DFT results

Formula	Space group	Method	Remark	Result	experiment
Ag2GeTeS2	Imm2, No. 44	HSE	-	theoretical least direct gap 0.98 eV; theoretical band gap with spin-orbit coupling 0.96 eV; theoretical least direct gap with spin-orbit coupling 0.96 eV	-
UKRb2Br6	C2/m, No. 12	r²SCAN+U	-	theoretical least direct gap 2.37 eV; theoretical band gap with spin-orbit coupling 2.14 eV	-
PaErSr2S6	P2_1/c, No. 14	HSE	4f levels left out	theoretical least direct gap 3.20 eV; theoretical band gap with spin-orbit coupling 2.96 eV; theoretical least direct gap with spin-orbit coupling 2.96 eV	-
Ca3SiO	Imma, No. 74	HSE	-	theoretical least direct gap 0.59 eV; theoretical band gap with spin-orbit coupling 0.58 eV; theoretical least direct gap with spin-orbit coupling 0.58 eV	band gap 0.87 eV (powder, diffuse reflectance)
FrLiZnPo2	I-4m2	HSE	-	theoretical least direct gap 1.34 eV; theoretical band gap with spin-orbit coupling 0.49 eV; theoretical least direct gap with spin-orbit coupling 0.49 eV	-
Be4Te3Se	P-4m2	HSE	-	theoretical least direct gap 2.62 eV; theoretical band gap with spin-orbit coupling 2.33 eV; theoretical least direct gap with spin-orbit coupling 2.33 eV	-
MoCaBaF7	P2_1/c, No. 14	r²SCAN+U	-	theoretical least direct gap 4.95 eV	-
K2TlBiF6	R3	HSE	-	theoretical least direct gap 5.60 eV; theoretical band gap with spin-orbit coupling 4.68 eV; theoretical least direct gap with spin-orbit coupling 4.90 eV	-